Br2 O5 Sr3 V2 in I4/mmm, #139 was studied in DFT (PBEsol), where its formation enthalpy equals -2.56 eV/atom.
Al1 Nb1 O4 in P-4m2, #115 was studied in DFT (PBEsol), where its formation enthalpy equals -2.73 eV/atom.
Within PET-MAD-S 1.6 (machine-learned potential), As1 Hg2 I1 in R-3m, #166 is found to have a formation enthalpy of -0.02 eV/atom.
Within MACE-MPA-0 (machine-learned potential), ordered Cd<sub>0.25</sub>Zn<sub>0.75</sub> in Pmm2, #25 is found to have a formation enthalpy of 0.06 eV/atom.
NiGe in P213 was studied in RPBE (remark: doubtful: it includes the strain energy of another functional's geometry), where its formation enthalpy equals -0.11 eV/atom.
Within DFT (PBEsol), Ta3Nb2C5 in C2/m is found to have a formation enthalpy of -0.67 eV/atom.
Within PBE+U, Cs2NaGdF6 in Fm-3m is found to have a formation enthalpy of -3.58 eV/atom.
In2GaTe3 in P-3m1 was studied in DFT (PBEsol), where its formation enthalpy equals -0.27 eV/atom.
HfSi in Cmmm was studied in DFT-LDA, where its formation enthalpy equals -0.55 eV/atom. Experimentally, HfSi (Pnma) has a formation enthalpy of -142 kJ/mol (298 K).
Zr2SeTe3 in P-3m1 was studied in r2SCAN meta-GGA (remark: doubtful: it includes the strain energy of another functional's geometry), where its formation enthalpy equals -1.04 eV/atom.
Within DFT (PBE), In1 Sr3 V4 in I4/mcm, #140 is found to have a formation enthalpy of 0.70 eV/atom.
In2GaSb3 in P3m1 was studied in DFT (PBE), where its formation enthalpy equals -0.12 eV/atom.
Within PET-MAD-S 1.6 (machine-learned potential), In3P2As in Imm2 is found to have a formation enthalpy of -0.38 eV/atom.
Within DFT-LDA, Bi1 Ga1 in Pm-3m, #221 is found to have a formation enthalpy of 0.13 eV/atom.
Within MACE-MPA-0 (machine-learned potential), As1 Mn1 Pt1 in P4<sub>2</sub>/mmc, #131 is found to have a formation enthalpy of -0.22 eV/atom.
Al1 Ga1 N1 P1 in Pmm2, #25 was studied in MACE-MPA-0 (machine-learned potential), where its formation enthalpy equals -0.54 eV/atom.
Within DFT (PBEsol), Al2 Ba1 O6 Ti1 in R32, #155 is found to have a formation enthalpy of -2.79 eV/atom.
Within DFT (PBEsol), ordered ZnTe<sub>0.5</sub>S<sub>0.5</sub> in Cm, #8 is found to have a formation enthalpy of -0.57 eV/atom.
ordered Ge<sub>0.125</sub>Si<sub>0.875</sub>C in P3m1, #156 was studied in RPBE (remark: doubtful: it includes the strain energy of another functional's geometry), where its formation enthalpy equals -0.17 eV/atom.
ordered AlAs<sub>0.5</sub>Sb<sub>0.5</sub> in R3m, #160 was studied in DFT-LDA, where its formation enthalpy equals -0.28 eV/atom.
Within DFT-LDA, ordered Mg<sub>0.25</sub>Cd<sub>0.25</sub>Zn<sub>0.5</sub>O in P4mm, #99 is found to have a formation enthalpy of -1.57 eV/atom.
Ta6HfC7 in Immm was studied in DFT (PBEsol), where its formation enthalpy equals -0.74 eV/atom.
Ga2 Nb1 Sc1 in P4/mmm, #123 was studied in DFT (PBE), where its formation enthalpy equals -0.39 eV/atom.
Within DFT (PBEsol), YTaO4 in P-4m2 is found to have a formation enthalpy of -3.14 eV/atom. When YTaO4 (M' monoclinic, P2/c) is measured, the formation enthalpy is -2067 kJ/mol (powder, 298 K, oxide melt solution calorimetry with literature oxide enthalpies).